DFT results

Formula & Space group & Case & Functional & Remark & Result & experiment \\
\hline
PdZnAl & F-43m & - & MACE-MPA-0 (machine-learned potential) & - & shear modulus (Hill average) 11.39 GPa; Young's modulus (Hill average) 32.77 GPa; elastic constant C11 97.37 GPa; elastic constant C12 83.64 GPa; elastic constant C44 16.00 GPa; Poisson's ratio (Hill average) 0.438 & - \\
AlIn$_{7}$N$_{6}$Sb$_{2}$ & Pm & - & PBEsol & - & formation energy 0.0 eV per atom & - \\
B2 SnTe & - & - & r2SCAN & - & bulk modulus 42 GPa & SnTe (Fm-3m): bulk modulus = 37.8 GPa (isotropic average of measured elastic constants) \\
BeBr$_{2}$ & P3$_{1}$21 & - & PBE & - & density 3.482 g/cm³; mean distance to the nearest neighbour 2.209 Å; lattice constant a 6.256 Å; lattice constant c 7.127 Å; mean distance from the Br site to its 2 nearest neighbours 2.218 Å & BeBr2 (orthorhombic, Ibam): density = 3.47 g/cm³ \\
Co$_{7}$Cu & Cmm2 & - & PBE & - & formation energy 0.1 eV per atom & - \\
Co$_{3}$Fe$_{2}$Mn & Cmmm & - & PBE & - & volume 12 Å³ per atom & - \\
MoWSTe$_{3}$ & Imm2 & (010)-plane biaxial strain: -1% & rev-vdW-DF2 & - & volume 23 Å³ per atom & - \\
W2MoO9 & Cmmm & - & rSCAN & doubtful & hole mass (harmonic mean over directions) 1.850 m_e & - \\